Computed values

| Compound | Symmetry | Functional | Result | observed |
|---|---|---|---|---|
| V2Si2O7 | C2/m | r2SCAN | heat of formation -2.80 eV per atom | - |
| potassium triborate | C2/c | r2SCAN+rVV10 | average volume per atom 11.2 Å3/atom | - |
| CsNa2BP2 | R-3m | r2SCAN+rVV10 | average volume per atom 28.0 Å3/atom | - |
| Co4F11 | P1 | r2SCAN+U | average volume per atom 12.6 Å3/atom | - |
| Ga2HfTe4 | P3m1 | HSE06 | calculated VBM–CBM gap 0.36 eV | - |
| TlCdO2F | R-3m | rev-vdW-DF2 | heat of formation -1.22 eV per atom | - |
| hexagonal epsilon-niobium nitride | - | r2SCAN | average volume per atom 10.9 Å3/atom | NbN (Fm-3m): volume 10.47 Å³/atom (diffraction) |
| AgBI4 | Cc | r2SCAN+rVV10 | average volume per atom 35.0 Å3/atom | - |
| Si2H6ClF | Pc | r2SCAN+D4 | theoretical density 1.33 g cm⁻³; energy relative to competing phases 21 meV atom⁻¹ | - |
| Pb2AlTaO6 | Fm-3m | r2SCAN | calculated E_g^dir 3.21 eV | - |
| Li2Cu(CN)3 | R3m | r2SCAN | magnetic moment 0.00 μB per atom | - |
| Rb6CdO4 | P6_3mc | r2SCAN+rVV10 | G 16 GPa; E-modulus 42 GPa | - |